formula	space group	system	functional	remark	result	measured
HgSe	-	(110) slab, with a thickness of about 9 Å	PBEsol	-	electron affinity χ 4.75 eV	-
KAuS	Cmcm	-	PBEsol	-	calculated lowest direct band-gap energy E$_{dir}$ 2.140 eV	-
GaSb(110) surface	-	slab thickness = 17.3 Å	HSE06	-	ionization potential (IP) 4.83 eV	ionisation energy = 4.76 eV (single crystal, (110) face, photoelectric threshold)
IrPtSi2	Pmn21	-	LDA	-	calculated bandgap energy 0.00 eV	-
orthorhombic Li$_3$TaO$_4$	Pmn2$_1$	neutral Li$_\text{Ta}$ defect, 32-atom cell, μ$_i$ = μ$_i$(pure element)	PBEsol	-	ΔE$_f$ 13.20 eV	-
Cr2SbTe	P-6m2	(11-20) surface, 4.0 Å film	LDA	-	WF 4.76 eV	-
monoclinic GeSi$_2$N$_4$	P2$_1$/m	-	MACE-MPA-0 (machine-learned potential)	-	mean atomic volume 11.2 A^3/atom	-
HfZrS3Te	Cm	sheet, 3 layers	r2SCAN	doubtful: the smearing may have much effect on the result	ionization potential (IP) 5.16 eV	-
Ge	-	-	LDA	-	mean atomic volume 22.8 A^3/atom	volume = 22.63 Å³/atom (298 K, diffraction)
rhombohedral AgAl	R$\bar{3}$m	neutral Ag$_\text{i}$ defect, cell size N$_{atoms}$ = 32	r2SCAN+D4	-	DOS within ~0.4 eV of E$_F$ 0.297 states/eV per atom	-
trigonal PtS$_2$	P$\bar{3}$m1	free-standing 2D crystal, 2-layer	HSE03	-	ionization potential (IP) 5.88 eV	-
WSe2	-	Nb substituting for W in a sheet, 25% Nb	revPBE	-	WF 5.18 eV	-
monoclinic HfTiS$_2$Se$_2$	Cm	-	PBE+D3(BJ)	doubtful	DOS within ~0.2 eV of E$_F$ 0.107 states/eV per atom	-
tetragonal WGe$_2$(100) surface	I4/mmm	slab thickness = 8.3 Å	PBEsol	-	DOS within ~0.2 eV of E$_F$ 0.515 states/eV per atom	-
tetragonal Zr$_2$GeSiO$_8$	I$\bar{4}$	-	PBE0@PBE	-	calculated maximum gap around the Fermi energy 6.801 eV; calculated energy gap between occupied and unoccupied states 6.801 eV	-
InGaAlP3	C2221	-	SevenNet-l3i5 (machine-learned potential)	-	heat of formation -0.42 eV per atom	-
tetragonal ZrAl$_3$(100) surface	-	slab thickness = 6.0 Å	PBE	doubtful: it includes the strain energy of another functional's geometry	γ$_{surf}$ 1.70 J m⁻²	-
tetragonal Nb$_4$CoSi(101) surface	P4/mcc	slab thickness = 7.7 Å	PET-OMAD-S (machine-learned potential)	-	γ$_{surf}$ 2.43 J m⁻²	-
orthorhombic Ga$_2$AlAs$_3$	Imm2	Fe$_\text{Ga}$ defect, site fraction 1/10	PBE	doubtful: it includes the strain energy of another functional's geometry	substitution energy E$_{sub}$ 1.95 eV	-
nevskite (BiSe)	-	Mo$_\text{Bi}$ defect (site 1 of 3), site fraction 1/18	rev-vdW-DF2	-	unit-cell parameter a 4.212 angstrom; length of lattice vector c 22.83 angstrom; average nearest-neighbor distance at the 3-coordinate dopant site 2.840 angstrom; change in average atomic volume -2.190 %	-
Hf3C2N	I4/mmm	(110) surface, 6.9 Å film	PBEsol	-	WF 3.26 eV	-
cubic ordered AlAs$_{0.25}$P$_{0.75}$	P$\bar{4}$3m	-	r2SCAN	-	electron effective mass 0.30 mₑ	-
trigonal HfZrTiN$_3$	P3m1	-	r2SCAN	-	DOS within ~0.4 eV of E$_F$ 0.345 states/eV per atom	-
trigonal CdAs$_2$O$_6$(11$\bar{2}$0) surface	P$\bar{3}$1m	slab thickness = 9.8 Å	PBEsol	-	electron affinity χ 6.17 eV	-